First-principles data

rhombohedral Pt$_{3}$Pb$_{2}$TeS (R3m), -0.75% biaxial strain parallel to (0001) by GGA-PBE => average volume per atom 23.7 A^3/atom
rhombohedral Mg$_{2}$SnGeO$_{6}$ (R3), under an applied pressure of 2 GPa by SevenNet-0 (machine-learned potential) => average volume per atom 10.8 A^3/atom
hexagonal LaFe$_{3}$Si$_{2}$ (P6/mmm), -2.4% biaxial strain parallel to (0001) by GGA-PBE => average volume per atom 14.6 A^3/atom
tetragonal RuPt$_{2}$Ni (P4/mmm) by GGA-PBEsol => average volume per atom 13.5 A^3/atom
zincblende GaAs, +0.75% biaxial strain parallel to (110) by GFN1-xTB (tight binding) => average volume per atom 24.3 A^3/atom [experiment: unstrained GaAs (F-43m): volume = 22.59 Å³/atom (diffraction)]
trigonal CaTlFeF$_{6}$ (P-31c) by PBE+U => average volume per atom 16.1 A^3/atom
monoclinic CoAl (Cm), -1% biaxial strain parallel to (010) by GGA-PBEsol => average volume per atom 11.7 A^3/atom
monoclinic In$_{2}$Au$_{2}$O$_{3}$S$_{3}$ (C2), -2% biaxial strain parallel to (100) by GGA-PBEsol => average volume per atom 17.2 A^3/atom
trigonal PtCu$_{2}$ (P-3m1), +0.5% biaxial strain parallel to (0001) by PET-MAD-S 1.6 (machine-learned potential) => average volume per atom 13.1 A^3/atom
monoclinic Sc$_{2}$TaNbO$_{8}$ (P2), +2.4% uniaxial strain parallel to [100] by LDA => average volume per atom 11.2 A^3/atom
Hf3N4 (I-43d), +0.8% biaxial strain in the (001) plane by GGA-PBEsol => average volume per atom 15.1 A^3/atom
trigonal AlBAs$_{2}$ (P-3m1) by LDA => average volume per atom 15.4 A^3/atom
monoclinic In$_{4}$AlGa$_{3}$N$_{7}$Sb (Pm) by PET-MAD-S 1.6 (machine-learned potential) => average volume per atom 14.8 A^3/atom
Al4AsSb3 (Cmmm), at 2 GPa by r²SCAN => average volume per atom 20.3 A^3/atom
δ′-NbN (P6$_{3}$/mmc), +1% uniaxial strain parallel to [0001] by r²SCAN => average volume per atom 11.0 A^3/atom [experiment: unstrained NbN (P63/mmc): volume = 10.55 Å³/atom (diffraction)]
orthorhombic TiNbO$_{4}$ (Cmmm) by WC => average volume per atom 11.1 A^3/atom
rhombohedral CsMnCl$_{3}$ (R-3m) by MACE-MPA-0 (machine-learned potential) (remark: not the ground state) => average volume per atom 29.3 A^3/atom [experiment: volume = 27.94 Å³/atom (diffraction)]
PbRu2SnO6 (P4/mmm) by r²SCAN => average volume per atom 12.3 A^3/atom
TiCo (Pm-3m) by GGA-PBEsol => average volume per atom 12.7 A^3/atom
cubic FeRu (Pm-3m) by CHGNet 0.3.0 (machine-learned potential) => average volume per atom 12.8 A^3/atom
HAsTe3 (R-3), at 2 GPa by PBE+D3(BJ) => average volume per atom 21.9 A^3/atom
monoclinic Ga$_{8}$Se$_{5}$S$_{3}$ (Cm), -3.6% biaxial strain parallel to (100) by r²SCAN+D3(BJ) => average volume per atom 22.2 A^3/atom
rhombohedral Cu$_{2}$OSe (R-3m) by SevenNet-l3i5 (machine-learned potential) => average volume per atom 12.9 A^3/atom
Ga6InSb7 (R3m) by PET-MAD-S 1.6 (machine-learned potential) => average volume per atom 29.8 A^3/atom
HfSiO4 (Cmmm) by SevenNet-l3i5 (machine-learned potential) => average volume per atom 10.3 A^3/atom [experiment: HfSiO4 (I41/amd): volume = 10.73 Å³/atom (diffraction)]
rhombohedral Ti$_{4}$FeIr$_{2}$Ni (R-3m) by MACE-MPA-0 (machine-learned potential) => average volume per atom 14.4 A^3/atom
orthorhombic ErCoB$_{4}$ (Pbam) by GGA-PBE => average volume per atom 9.3 A^3/atom
Mo3ReS5Se3 (P3m1), [11-20] axis strained uniaxially by -1.2% by GFN1-xTB (tight binding) (remark: doubtful: it relaxed to a cell whose proportions differ from the given one's by over 8%) => average volume per atom 18.3 A^3/atom
monoclinic W$_{4}$S$_{5}$Se$_{3}$ (Pm), ordered, space group Pm, 46% unlike pairs by GFN1-xTB (tight binding) => average volume per atom 17.7 A^3/atom
trigonal Pt$_{3}$TeSe$_{5}$ (P3m1) by LDA => average volume per atom 20.5 A^3/atom
orthorhombic NbMoRuCo (Pmmm), +1.2% biaxial strain parallel to (001) by GGA-PBE => average volume per atom 14.5 A^3/atom
orthorhombic FeCoPt (Imm2), +2% uniaxial strain parallel to [010] by GGA-PBEsol => average volume per atom 12.5 A^3/atom